DFT results

compound, symmetry, system, theory, remark, theoretical E_gap [eV], lab value
Ag3AuBa3, -, "(100)-oriented film, ca. 11 Å thick, in the ordered crystal's own setting, outermost Ag sites occupied by Cd", HISS+SOC, -, 0.0, -
orthorhombic IrB2, No. 59, "(100) surface plane, 4.7 Å thin film", HSE06 hybrid DFT, -, 0.0, -
Cu6Zn5Al, Cmmm, "(010) surface, 12.6 Å film", HSE12s, -, 0.0, -
hexagonal Rh3La2Ge, No. 194, "(10-10) surface plane, 14.6 Å thin film", r2SCAN meta-GGA, -, 0.0, -
rhombohedral Mo3V3Si2, No. 155, "(10-10) surface plane, 5.8 Å thin film", r2SCAN+D3(BJ), -, 0.0, -
MnP-type ZrTe, Pnma, "(110) surface, 6.7 Å film", DFT (PBEsol), -, 0.0, -
orthorhombic MnCrO2F2, No. 65, -, HSE06 hybrid DFT, doubtful, 1.5, -
monoclinic ZrKSe2F, No. 11, "(010) surface plane, 7.7 Å thin film", HISS, -, 3.2, -
MgZnO2, Pna21, "(100) surface, 14.1 Å film", HSE06 hybrid DFT, -, 3.6, Mg0.5Zn0.5O (alloy): band gap = 4.5 eV (film)
BiSr2I, -, "(11-20)-oriented film, ca. 10 Å thick, in the ordered crystal's own setting, outermost Bi sites occupied by Sb", TM, -, 1.1, -
Fe5Al2, R-3m, "(0001) surface, 11.6 Å film", HSE06 hybrid DFT, -, 0.0, -
monoclinic Ga3AlIn6P2As8, No. 5, -, GAM, -, 0.3, -
PtY2Te, -, "(11-20)-oriented film, ca. 12 Å thick, in the ordered crystal's own setting, outermost Pt sites occupied by Ni", HSE06 hybrid DFT, -, 0.0, -
alpha-V2O5, No. 59, "(100) surface plane, 7.1 Å thin film", HSE06 hybrid DFT, -, 4.0, "bulk V2O5 (orthorhombic alpha-V2O5, Pmmn): optical gap = 2.47 eV (powder, UV-Vis absorption)"
orthorhombic InTi, No. 51, -, DFT (PBEsol), -, 0.0, -
tetragonal ordered Sr1.5Ca0.5Zn, No. 123, "(110) surface plane, 8.2 Å thin film", optB88-vdW, -, 0.0, -
monoclinic GaCd2AgSe4, No. 8, "(010) surface plane, 10.4 Å thin film", HSE06 hybrid DFT, -, 1.9, "bulk GaCd2AgSe4 (phase not stated): band gap = 1.74 eV (77 K, approximate value)"
tetragonal RhFeTi4, No. 123, -, HSE12+SOC, -, 0.0, -
tetragonal AgLiSO4, No. 82, "(100) surface plane, 7.6 Å thin film", HSE06 hybrid DFT, -, 4.7, -
tetragonal GaIr2Ta, No. 139, -, DFT (PBEsol), -, 0.0, -
tetragonal Ga4CuCo5, No. 123, "(110) surface plane, 4.0 Å thin film", HSE06 hybrid DFT, -, 0.0, -
cubic ordered Ti3Te0.5Se0.5, No. 200, -, DFT (PBEsol), -, 0.0, -
tetragonal FeCaPN, No. 129, "(100) surface plane, 7.3 Å thin film", HSE06 hybrid DFT, -, 0.0, -
ZnCu5Au4, -, "(100)-oriented film, thickness t ≈ 13 Å (ordered-cell indices)", WC, -, 0.0, -